Zr₃C₂N in P3̄m1 was studied in phonons alone in r2SCAN, at 300 K, where its mean free path of electrons at 300 K in r2SCAN equals 14.0 nm.
Cd₄Se₃S in Pmn2₁ was studied in HSEsol, where its computed band gap equals 1.6 eV.
Within r2SCAN+rVV10, with independent particles, Mn₆Al₅Si₆ in I4/mmm (gap: HSE06, wavelength: 365, period: 100, width: 30, height: 150) is found to have a film's refractive index n at 365 nm of 4.11 and a film's extinction coefficient k at 365 nm of 2.40.
CaCu₂O₄ in Pbcm (temperature: 300, grain: 50) was studied in Boltzmann equation in r2SCAN+U, where its mean lattice thermal conductivity at 300 K by the Boltzmann equation in r2SCAN+U equals 9.18 W/(m K), its lattice thermal conductivity in its worst direction at 300 K by the Boltzmann equation in r2SCAN+U equals 6.42 W/(m K), its ratio of the best direction's lattice thermal conductivity to the worst's at 300 K by the Boltzmann equation in r2SCAN+U equals 2.08, its mean width of the phonons, as a share of their frequency, at 300 K by the Boltzmann equation in r2SCAN+U equals 1.11 %, its share of the lattice thermal conductivity that is tunnelling between modes at 300 K by the Boltzmann equation in r2SCAN+U equals 4.81 % and its mean lattice thermal conductivity in r2SCAN+U at 300 K in grains of 50 nm equals 5.2 W/(m K).
Ca₄Mg₁₃Al₁₂ in I4̄3m was studied in r2SCAN, from the optical spectrum, where its plasma energy of the free electrons equals 3.48 eV.
Within PBEsol, AuGa in Pnma is found to have a density of 12.74 g/cm³ and a states at Fermi level of 0.25 per eV per atom.
V₂P₂O₇ in C2/c was studied in r2SCAN+U, where its shear modulus equals 66 GPa and its Young's modulus equals 169 GPa.
GaAlB₂O₆ in C2/c was studied in r2SCAN, where its energy of formation equals -2.6 eV/atom.
Within r2SCAN, UMoO₆ (uranyl molybdate) in P4/nmm is found to have a volume of 25 Å³/atom. In the lab, UMoO6 (P21/c) shows a volume of 16.21 Å³/atom (diffraction).
Within r2SCAN, K₂YO₂ in P3̄m1 is found to have a bulk modulus of 42 GPa.
Within r2SCAN, CuSc2Te4 in Fd-3m is found to have a net moment of 0.0 μB/atom.
Within r2SCAN, Cs₆Sn₂O₇(011) in P2₁/c is found to have a surface energy of 0.4 J/m2.
Within r2SCAN, CaMg₂Bi₂ in R3̄m (carriers: holes, per-atom: 0.1) is found to have a superconducting temperature with 0.1 holes per atom in r2SCAN of 0.0 K, a superconducting temperature by anisotropic theory with 0.1 holes per atom in r2SCAN of 0.1 K, an electron-phonon coupling λ with 0.1 holes per atom in r2SCAN of 0.36 and a logarithmic mean energy of the phonons that couple with 0.1 holes per atom in r2SCAN of 5.6 meV.
The (101) surface of KAg2SbS4 in I-42m was studied in r2SCAN (remark: perhaps lowered by a distortion), where its surface energy equals 0.2 J/m2.
Within HSE06, Na₂PrAsSeS₃ in P2₁ (remark: 4f levels left out) is found to have a computed least direct gap of 2.11 eV and a computed band gap with spin-orbit coupling of 1.92 eV.
NbMo₂Al in Ama2 was studied in r2SCAN, where its volume equals 16 Å³/atom.
KCaWReO8 in I41/a was studied in r2SCAN, where its volume equals 15 Å³/atom.
Within r2SCAN, TaIr in Pmma is found to have an energy of formation of -0.6 eV/atom.
Sr2MnO4 in I4/mmm was studied in PBEsol+U, of the electrons alone, at long wavelengths, where its birefringence equals 0.250 and its refractive index equals 2.504.
CaAl₃ in P6₃/mmc was studied in r2SCAN, where its density equals 2.48 g/cm³, its energy above competing phases equals 11 meV/atom, its cohesive energy equals 3.48 eV/atom and its states at Fermi level equals 0.40 per eV per atom.
Within r2SCAN+rVV10, In₂Sb₂Te₅ in P3̄m1 is found to have an energy of formation of -0.3 eV/atom.
Within r2SCAN+rVV10, α-germanium monoselenide in Pnma is found to have a density of 5.32 g/cm³, an energy above competing phases of 29 meV/atom and a cohesive energy of 3.59 eV/atom. When it is measured, the density is 5.6 g/cm³ (orthorhombic, 298 K) and the cohesive energy is 642 kJ/mol (heats of formation).
Within HSE06+D3, TiOBr2 in Imm2 is found to have an energy of formation of -1.9 eV/atom.
Within HSEsol, SiB₄Se₄ in I4̄ is found to have an electronic permittivity of 8.24, a lowest optical vibration at Γ of 161 cm⁻¹ and a highest vibration at Γ, with the longitudinal shift of 756 cm⁻¹.
Within HSE06, CdSnGeAsP in P1 (remark: without spin-orbit coupling) is found to have a computed band gap of 0.1 eV.
FeScF₅ in C2/c was studied in r2SCAN+U, where its energy of formation equals -3.5 eV/atom.
Within HSE06, MgHfO₃ (magnesium hafnate) in R3c is found to have a computed band gap of 6.9 eV.
Within r2SCAN+U, Cu2CdWO6 in Pbca is found to have a largest atomic moment of 0.68 μB, a magnetisation of 0.00 T and a lead of parallel spins over the best other order of -3 meV per magnetic atom.
Within r2SCAN, SrPtO₂(100) in Pmmm is found to have an ionization energy of 1.4 eV.
Within r2SCAN with spin-orbit coupling, ZnPbP₈ in P4/nmm (temperature: 600, doping: 19) is found to have a conductivity mass with 10¹⁹ electrons per cm³ at 600 K of 0.16 mₑ, a peak power factor with electrons at 600 K for 10 fs of 7.3 μW/(cm K²), a peak power factor with electrons at 600 K for 10 fs along the best axis of 10.3 μW/(cm K²), a conductivity mass with 10¹⁹ holes per cm³ at 600 K of 0.42 mₑ, a peak power factor with holes at 600 K for 10 fs of 33.1 μW/(cm K²) and a peak power factor with holes at 600 K for 10 fs along the best axis of 49.5 μW/(cm K²).
cubic diantimony trioxide was studied in r2SCAN+rVV10, where its density equals 5.67 g/cm³, its energy above competing phases equals -32 meV/atom and its cohesive energy equals 4.27 eV/atom. Experimentally, it has a density of 5.583 g/cm³ (senarmontite, 299 K, X-ray cell volume). Experimentally, Sb2O3 (phase not stated) has a cohesive energy of 4.14 eV per atom (heats of formation).
Ac₂O₂Te₅ in Cmcm was studied in r2SCAN, for the best-conducting or the mean polarisation, where its energy of the lowest plasmon for the best-conducting or the mean polarisation equals 4.24 eV.